We ran GGA-PBEsol on BaZnSi (space group P-6m2) and found that its volume is 25.7 Å³/atom. Experiment gives BaZnSi (P63/mmc) a volume of 26.90 Å³/atom (diffraction).

We ran r²SCAN on As2I4 (space group P-1) and found that its volume is 41.9 Å³/atom.

When Rb2AgRhF6 (space group Fm-3m) is calculated with r²SCAN, the volume is 16.3 Å³/atom.

When MoMnP (space group P-62m) is calculated with r²SCAN, the volume is 12.8 Å³/atom.

We ran r2SCAN+U on FeF3 (space group P6/mmm) and found that its volume is 15.6 Å³/atom. As measured, FeF3 (R-3c) has a volume of 12.98 Å³/atom (diffraction).

When RbMnOF (space group Cc) is calculated with r²SCAN, the volume is 18.3 Å³/atom.

We ran r2SCAN+rVV10 on SrCaSb (space group I4/mmm) and found that its volume is 34.1 Å³/atom.

When Sc3Al(BO3)4 (space group R32) is calculated with r²SCAN, the volume is 10.2 Å³/atom.

When Li3SCl (space group P63mc) is calculated with r²SCAN, the volume is 17.8 Å³/atom.

When KCrCl3 (space group Pbam) is calculated with r2SCAN+U, the volume is 24.6 Å³/atom.

We ran GGA-PBE on CaYScO4 (space group Imma) and found that its volume is 14.8 Å³/atom.

We ran r2SCAN+U on MnGaAlO4 (space group Imma) and found that its volume is 10.2 Å³/atom.

We ran r2SCAN+U+rVV10 on Ag2CoBr4 (space group I-42m) and found that its volume is 29.1 Å³/atom.

When PaAl2 (space group Fd-3m) is calculated with r²SCAN, the volume is 19.6 Å³/atom.

We ran r²SCAN on RhBi2 (space group Pa-3) and found that its volume is 24.7 Å³/atom. Measurements on RhBi2 (P21/c) find a volume of 24.14 Å³/atom (diffraction).

We ran r²SCAN on NaLiMnTe2 (space group P3m1) and found that its volume is 27.2 Å³/atom.

We ran r²SCAN on Ag6Al2Si2O9 (space group P-1) and found that its volume is 14.3 Å³/atom.

When Cs3CuCl2F3 (space group P-1) is calculated with r²SCAN, the volume is 28.6 Å³/atom.

When BaSiOTe2 (space group P212121) is calculated with HSE06+D3, the volume is 27.2 Å³/atom.

When Ti3Ru2Os3Be2 (space group R-3m) is calculated with r²SCAN, the volume is 13.2 Å³/atom.

We ran GGA-PBE on VPd3 (space group Pm-3m) and found that its volume is 14.8 Å³/atom. As measured, VPd3 (I4/mmm) has a volume of 14.34 Å³/atom (diffraction).

When CuCrO(AsO4) (space group Pnma) is calculated with r²SCAN, the volume is 11.3 Å³/atom.

We ran r²SCAN on NaPr2OsO6 (space group P21/c) and found that its volume is 13.2 Å³/atom. In experiments on it, the volume is 13.06 Å³/atom (294 K, diffraction).

We ran r²SCAN on double perovskite Ca2ZnWO6 and found that its volume is 11.7 Å³/atom.